Calculated properties

We ran vdW-DF on orthorhombic Nb3W4Mo (space group Cmm2, no. 35) (biaxial ε∥ = -1%, (001) plane) and found that its volume per atom is 17 A^3/atom.

We ran DFT-PBEsol on cubic Ta6AuPd (space group Pm-3, no. 200) and found that its volume per atom is 17 A^3/atom.

When Sn4S5Se3 (space group Cm) (at 4 GPa) is calculated with MACE-MPA-0+D3(BJ) (machine-learned potential), the volume per atom is 22 A^3/atom.

We ran PET-OMAD-S (machine-learned potential) on orthorhombic Cs2AgInBr3Cl3 (space group Cmmm, no. 65) and found that its volume per atom is 31 A^3/atom.

We ran WC on tetragonal CdSc2S4 (space group I-4, no. 82) and found that its volume per atom is 25 A^3/atom.

We ran PBE+D3(BJ) on TeO3 (space group R-3c) (at 10 GPa) and found that its volume per atom is 11 A^3/atom. When TeO3 (R-3c) at ambient pressure is measured, the volume is 11.35 Å³/atom (diffraction).

We ran DFT-PBEsol on rhombohedral ZrTi2MoN4 (space group R3m, no. 160) (biaxial ε∥ = +2.4%, (10-10) plane) and found that its volume per atom is 10 A^3/atom.

We ran DFT-PBEsol on beta-quartz germanium(IV) oxide (space group P6222, no. 180) and found that its volume per atom is 16 A^3/atom. Measurements on GeO2 (P42/mnm) find a volume of 9.26 Å³/atom (diffraction).

We ran PET-OMAD-S (machine-learned potential) on Ta5WC6 (space group Cmmm) (-0.5% uniaxial strain along [001]) and found that its volume per atom is 11 A^3/atom.

When trigonal MgCd2PAs (space group P3m1, no. 156) (+3.6% uniaxial deformation along [11-20]) is calculated with DFT-PBEsol, the volume per atom is 21 A^3/atom.

We ran DFT-PBEsol on rhombohedral GaAl (space group R-3m, no. 166) (biaxial ε∥ = -1%, (0001) plane) (remark: doubtful: the k-mesh, or the interpolation on it, may be too coarse) and found that its volume per atom is 17 A^3/atom.

We ran DFT (LDA) on hexagonal WAsI (space group P-6m2, no. 187) and found that its volume per atom is 21 A^3/atom.

We ran rev-vdW-DF2 on monoclinic PtPdSe2S2 (space group P21, no. 4) and found that its volume per atom is 21 A^3/atom.

We ran DFT-PBE on B1-MoN (space group Fm-3m) and found that its volume per atom is 10 A^3/atom. When MoN (P63mc) is measured, the volume is 10.01 Å³/atom (diffraction).

We ran AM05 on monoclinic GeSiN2O (space group Cm, no. 8) (biaxial ε∥ = -2.4%, (001) plane) and found that its volume per atom is 13 A^3/atom.

When cubic perovskite BaNbO3 is calculated with DFT-r2SCAN, the volume per atom is 14 A^3/atom. Measurements on it find a volume of 13.18 Å³/atom (diffraction).